With HSE, we obtain for SbGaO2S in P4mm a mass density of 5.506 g/cm^3, a nearest-neighbor distance averaged over all atoms of 2.095 Å, a length of lattice vector a of 3.719 Å, a c-axis lattice parameter of 5.572 Å and an average Sb-site bond length (4 nearest neighbors) of 2.261 Å.

Calculations on NiAs-type MgTe in P63/mmc, hexagonal ((11-20) in-plane biaxial strain of -3%) with AM05 yield a calculated minimum direct energy gap of 1.797 eV. Experiment gives unstrained MgTe (F-43m) a band gap of 3.6 eV.

With DFT-LDA, we obtain for PbAs2S4 in R-3m, rhombohedral a hole effective mass m_h* harmonically averaged over directions of 0.657 mₑ.

Calculations on LiK2BiF6 in R-3, rhombohedral with GGA-PBEsol yield a mass density of 4.358 g/cm^3, a nearest-neighbor distance averaged over all atoms of 2.217 Å, a length of lattice vector a of 6.088 Å, a c-axis lattice parameter of 14.54 Å and an average F-site bond length (2 nearest neighbors) of 2.168 Å.

Calculations on TaW3 in P4/nmm, tetragonal with LDA+SOC yield a near-Fermi-level density of states (DOS, window half-width ≈ 0.2 eV) of 0.322 states/eV per atom.

Calculations on Ti2RhPtSi2 in P-6m2 with GGA-PBEsol yield a ΔE_f of -0.9 eV per atom.

Calculations on AgAlSe2 in P3m1, trigonal (uniaxial strain ε = +0.75% along [1-100]) with evGW0@r2SCAN yield a calculated minimum direct energy gap of 2.212 eV. Experiment gives unstrained AgAlSe2 (I-42d) a band gap of 2.55 eV.

With HSE, we obtain for Si6CSn4Ge in P1, triclinic an enthalpy of mixing ΔH_mix from the C2 end members Si6CGe5 and Si6CSn5 of 23.81 meV/atom.

With GGA-PBEsol, we obtain for InAl5AsSb5 in P3m1, trigonal ((11-20) in-plane biaxial strain of -1.5%) a lowest Γ-point phonon frequency excluding acoustic modes (imaginary reported as negative) of 29.17 cm^-1.

Calculations on ordered Zr0.25Ti0.75Te2 in R-3m, rhombohedral (uniaxially strained by -1.5% along [1-100], zero transverse strain) with HSE06+D3(BJ) yield a calculated band gap E_g of 0.0 eV.

Calculations on ordered TaIn0.5Al0.5 in I-4m2, tetragonal with WC yield a calculated band gap E_g of 0.0 eV.

With r2SCAN+SOC, we obtain for Sr2Ta2O7 in Cmcm, orthorhombic (at a pressure of 10 GPa) a V/N of 13 A^3/atom. Measurements on Sr2Ta2O7 (Cmc21) at ambient pressure find a volume of 13.84 Å³/atom (diffraction).

With EAM (force field), we obtain for CuAuAg4 in C2/m, monoclinic a bulk modulus of 119 GPa.

Calculations on ordered Na2.5Li0.5Sb in P4/mmm, tetragonal with r²SCAN (remark: doubtful: the cell and its end members may not have kept one structure) yield an enthalpy of mixing ΔH_mix from the Fm-3m end members Li3Sb and Na3Sb of 56.31 meV/atom.

With PET-MAD-S 1.6 (machine-learned potential), we obtain for BaMgGa2Al in I-4m2, tetragonal a V/N of 24 A^3/atom.

With GGA-PBEsol, we obtain for MgZn5O6 in P-3m1 (+0.5% uniaxial strain along [0001]) (remark: doubtful) a static relative permittivity of 23.

Calculations on Cs2InP in Amm2, orthorhombic with GGA-PBEsol (remark: doubtful: the gap is so narrow that the bands may be inverted) yield a hole effective mass m_h* harmonically averaged over directions of 1.036 mₑ.

With r2SCAN+D3(BJ), we obtain for ordered InTe0.5Se0.5 in Cm, monoclinic (uniaxially strained by +3% along [010], zero transverse strain) (remark: doubtful: it relaxed to a cell whose proportions differ from the given one's by over 8%; without LO-TO splitting) a top zone-centre optical mode of 203 cm^-1.

Calculations on Mo8SiGe3 in P422 with r2SCAN-L yield a near-Fermi-level density of states (DOS, window half-width ≈ 0.4 eV) of 0.822 states/eV per atom and an enthalpy of mixing ΔH_mix from the I4/mcm end members Mo2Si and Mo2Ge of 6.906 meV/atom.

Calculations on BeS in P4/nmm, tetragonal with r2SCAN+D3(BJ) (remark: without LO-TO splitting) yield a top zone-centre optical mode of 695 cm^-1.

With GGA-PBEsol, we obtain for Ba2GaSn in Amm2, orthorhombic a V/N of 36 A^3/atom.

With r²SCAN, we obtain for NaSrP in F-43m, cubic a conduction-band effective mass of 0.24 mₑ.

With rVV10, we obtain for PGaO2S in P4mm, tetragonal (remark: without LO-TO splitting) a top zone-centre optical mode of 571 cm^-1.

Calculations on KLi2SeCl in I4mm, tetragonal with PET-OMAD-S (machine-learned potential) (remark: without LO-TO splitting) yield a top zone-centre optical mode of 416 cm^-1.

With HSE, we obtain for Y2TiNbGe2 in P-4m2, tetragonal an elastic tensor component C13 of 55.11 GPa, an elastic tensor component C33 of 172.7 GPa, an elastic tensor component C44 of 67.33 GPa, a highest spin magnetic moment among all atomic sites of 0.157 μ_B, a Poisson's ratio (Hill) of 0.246 and a polycrystalline longitudinal sound velocity of 5.504 km/s.

Calculations on Al4Se3Po2 in C2/m, monoclinic with r²SCAN (remark: without LO-TO splitting) yield a top zone-centre optical mode of 315 cm^-1.

Calculations on Ca2Mg2SnGe in Imma, orthorhombic with r2SCAN+SOC yield a ΔE_f of -0.6 eV per atom.

Calculations on Cs3Ag2Cl2Br3 in I4/mmm, tetragonal with r²SCAN yield a V/N of 37 A^3/atom.

With SevenNet-l3i5 (machine-learned potential), we obtain for YMoN3 in Cmcm, orthorhombic a V/N of 14 A^3/atom.

Calculations on Heusler NbCo2Al in Fm-3m with r2SCAN+rVV10 yield a V/N of 13 A^3/atom.

Calculations on ordered Ta2Ge0.5Si0.5 in I422, tetragonal with HSE yield a calculated band gap E_g of 0.0 eV.

With HSE, we obtain for Zr4InB2S in P-6m2, hexagonal (remark: doubtful: it includes the strain energy of another functional's geometry) a ΔE_f of -1.0 eV per atom.